Ta2Mo4C3 (Cm) / PET-OMat-S (machine-learned potential) / Debye temperature from elastic constants 470.0 K
tetragonal BaTiO3 (P4mm), +1.2% uniaxial strain along [110] / DFT-LDA / average volume per atom 12 A^3/atom [experimental value: unstrained BaTiO3 (P4mm): volume 12.86 Å³/atom (diffraction)]